Calculations on ordered NbW$_{0.25}$Mo$_{0.75}$ (P4/mmm) with r2SCAN meta-GGA yield a D(E) averaged from about 0.4 eV below to about 0.4 eV above E$_F$ of 0.689 states/eV per atom.
With r2SCAN+D3(BJ), we obtain for neutral V$_{\mathrm{Ga}}$ in GaScY$_2$N (P4/mmm) (30-atom cell, from the pure elements) a ΔE$_f$ of 3.7 eV.
With HSEsol, we obtain for a (010) slab of orthorhombic barium vanadium sulfide (11.4 Å film) (remark: doubtful: this k-mesh is coarse for a metal) a workfunction of 3.9 eV.
With PET-OMAD-S (machine-learned potential), we obtain for neutral Cu$_{\mathrm{i}}$ in ordered GeS$_{0.125}$Se$_{0.875}$ (Cm) (32-atom cell, from the pure elements) (remark: doubtful: it includes the strain energy of another functional's geometry) a ΔE$_f$ of 0.7 eV.
Calculations on neutral V$_{\mathrm{S}}$ in a sheet of GaSF (48-atom cell) with HSE12s (remark: doubtful) yield a VBM depth below vacuum of 7.1 eV.
Calculations on a (11-20) slab of ordered MgSe$_{0.25}$Te$_{0.75}$ (R3m) (8.9 Å film) with r2SCAN meta-GGA yield a surface energy of 0.4 J/m².
Calculations on N substituting for S in AuGaS2 (R-3m) (1 in 14) with DFT (PBEsol) yield an energy of substitution of 2.2 eV.
Calculations on neutral H$_{\mathrm{i}}$ in ruthenium dioxide (RuO$_2$) (P4$_2$/mnm) (24-atom cell) with r2SCAN meta-GGA yield a D(E) averaged from about 0.4 eV below to about 0.4 eV above E$_F$ of 0.552 states/eV per atom.
Calculations on Ti$_4$Pb$_2$O$_9$Cl$_2$ (C2/m) with DFT-LDA yield a cell volume per atom of 14 Å^3/atom.
With HSE06 hybrid DFT, we obtain for YTlGeBr6 (P312) a calculated bandgap energy of 4.1 eV.
With r2SCAN-L, we obtain for LaY2B6 (R-3m) a calculated bandgap energy of 0.0 eV.
With DFT (PBEsol), we obtain for the (110) surface of La4Pd2Sn5 (C2/m) (12.9 Å film) a D(E) averaged from about 0.2 eV below to about 0.2 eV above E$_F$ of 0.717 states/eV per atom.
Calculations on Pd substituting for Au in Hf4Pt3Au (Pm) (1 in 4) with HSE06 hybrid DFT (remark: doubtful: it includes the strain energy of another functional's geometry) yield an energy of substitution of -0.6 eV.
With r2SCAN meta-GGA, we obtain for neutral V$_{\mathrm{Ca}}$ in Zn$_2$CaSrAs$_3$ (P-1) (28-atom cell, from the pure elements) a ΔE$_f$ of 4.0 eV.
With HISS, we obtain for an isolated sheet of TiTe$_5$ (Cmcm) (2 layers) a calculated bandgap energy of 0.0 eV.
Calculations on Ge substituting for Sn (site 1 of 3) in Sn5S8Se2 (P-3m1) (1 in 15) with B1WC yield a calculated largest energy gap near the Fermi level of 1.440 eV and a calculated occupied-unoccupied gap of 1.440 eV. As measured, undoped SnS1.6Se0.4 (alloy, P-3m1) has a band gap of 1.9 eV (300 K, piezoreflectance).